When Ni3Si (Pm-3m) is calculated with SevenNet-l3i5 (machine-learned potential), the E_f is -0.45 eV atom⁻¹. Experimentally, it has a formation enthalpy of -149 kJ/mol (298 K).
When Ag3 Sb1 (Pm-3m) is calculated with SevenNet-l3i5 (machine-learned potential), the E_f is 0.03 eV atom⁻¹. Measurements on Ag3 Sb1 (phase not stated) find a formation enthalpy of -23 kJ/mol, or -0.0596 eV/atom (298 K).
We ran r2SCAN+rVV10 on O6 Pb2 Sn1 Ti1 (R3m) (remark: doubtful: it includes the strain energy of another functional's geometry) and found that its E_f is -2.20 eV atom⁻¹.
When Hf1 O6 Sr1 Ti2 (P4/mmm) is calculated with GGA-PBEsol (remark: doubtful: it includes the strain energy of another functional's geometry), the E_f is -2.82 eV atom⁻¹.
We ran r2SCAN+D3(BJ) on B5 Ga1 N4 Sb2 (Amm2) (remark: doubtful: it includes the strain energy of another functional's geometry) and found that its E_f is 0.18 eV atom⁻¹.
We ran PET-OMAD-S (machine-learned potential) on Al4 Pt1 (Ccce) and found that its E_f is -0.37 eV atom⁻¹.
We ran GGA-PBEsol on Li3 O4 P1 (I4/mmm) and found that its E_f is -2.02 eV atom⁻¹. Experiment gives Li3 O4 P1 (phase not stated) a formation enthalpy of -2095.8 kJ/mol, or -2.7152 eV/atom (298.15 K).
When Ag1 Ir6 Ni1 (P-6m2) is calculated with revTPSS (remark: doubtful: it includes the strain energy of another functional's geometry), the E_f is 0.35 eV atom⁻¹.
We ran GGA-PBEsol on Al2 Co1 Pt2 Ti1 (Amm2) (remark: doubtful: it includes the strain energy of another functional's geometry) and found that its E_f is -0.75 eV atom⁻¹.
When Hf1 O6 Pb1 Sr2 (P4/mmm) is calculated with GGA-PBE, the E_f is -2.43 eV atom⁻¹.
We ran LAK on Li4 Nb1 O6 Y1 (C2) (remark: doubtful: it includes the strain energy of another functional's geometry) and found that its E_f is -2.78 eV atom⁻¹.
We ran GGA-PBE on Ba3 O1 P2 Zn1 (P4/mmm) and found that its E_f is -1.24 eV atom⁻¹.
We ran r2SCAN+D3(BJ) on Al8 N5 P3 (P3m1) and found that its E_f is -0.52 eV atom⁻¹.
When Ba2 Mn1 O6 Ti1 (P4/mmm) is calculated with GGA-PBEsol (remark: not the ground state), the E_f is -2.73 eV atom⁻¹.
We ran optB88-vdW on Ge3 Hf1 O8 (P2) (remark: doubtful: it includes the strain energy of another functional's geometry) and found that its E_f is -2.16 eV atom⁻¹.
We ran MS2 on Co6 Cu1 (Cmcm) (remark: doubtful: it includes the strain energy of another functional's geometry) and found that its E_f is 0.20 eV atom⁻¹.
We ran MACE-MPA-0 (machine-learned potential) on Ni5 Pt1 (P2/m) and found that its E_f is -0.02 eV atom⁻¹.
We ran GGA-PBEsol on WSiGe (P3212) and found that its E_f is -0.13 eV atom⁻¹.
We ran GGA-PBE on rutile GeO2 (P42/mnm) and found that its E_f is -1.61 eV atom⁻¹. Experiment gives it a formation enthalpy of -580.2 kJ/mol (crII, 298.15 K).
When ordered Hf₀.₂₅Zr₀.₇₅O₂ (P2) is calculated with SevenNet-0 (machine-learned potential), the E_f is -3.41 eV atom⁻¹.
When Ag1 Mo1 (Cmmm) is calculated with GGA-PBEsol, the E_f is 0.47 eV atom⁻¹.
When Ag5SbS4 (Cmc21) is calculated with MACE-MPA-0 (machine-learned potential), the E_f is -0.11 eV atom⁻¹.
When Ag3 Cl5 Cu2 (C2/m) is calculated with GGA-PBEsol, the E_f is -0.40 eV atom⁻¹.
When rock-salt GeC (Fm-3m) is calculated with revPBE (remark: doubtful: it includes the strain energy of another functional's geometry), the E_f is 1.34 eV atom⁻¹.
We ran GGA-PBEsol on Au2 Cd1 Sn1 (F-43m) and found that its E_f is 0.01 eV atom⁻¹.
When ordered Ba₀.₅Sr₀.₅HfO₃ (P4/mmm) is calculated with GGA-PBEsol, the E_f is -3.48 eV atom⁻¹.
We ran GGA-PBE on LaNiHgSi (Cmmm) and found that its E_f is -0.51 eV atom⁻¹.
We ran GGA-PBE on Hf2 Mo1 N3 (I4/mmm) and found that its E_f is -1.18 eV atom⁻¹.
We ran GGA-PBEsol on Cu1 In1 O8 W2 (P2) and found that its E_f is -1.86 eV atom⁻¹.
When Cu1 K1 O1 (P4/mmm) is calculated with MACE-MPA-0 (machine-learned potential), the E_f is -0.96 eV atom⁻¹.
We ran PET-MAD-S 1.6 (machine-learned potential) on NaAg3I4 (P-43m) and found that its E_f is -0.69 eV atom⁻¹.
We ran GGA-PBEsol on rhombohedral BaTiO₃ (R3m) and found that its E_f is -3.23 eV atom⁻¹. In the lab, BaTiO3 (P4mm) shows a formation enthalpy of -1660 kJ/mol (298 K, Barin's thermochemical tables).